First-principles data

vdW-DF3-opt2 predicts that MgPbSe2 in P-3m1 has a volume of 25 Å³/atom. r²SCAN predicts that Hf1 O6 Pb2 Zr1 in Imm2 has a volume of 15 Å³/atom. rev-vdW-DF2 predicts that gallium(II) sulfide in R3m has a volume of 22 Å³/atom. In the lab, GaS (P63/mmc) shows a volume of 21.57 Å³/atom (diffraction). DFT-LDA gives ordered PbSe₀.₂Te₀.₈ in R3m a volume of 40 Å³/atom.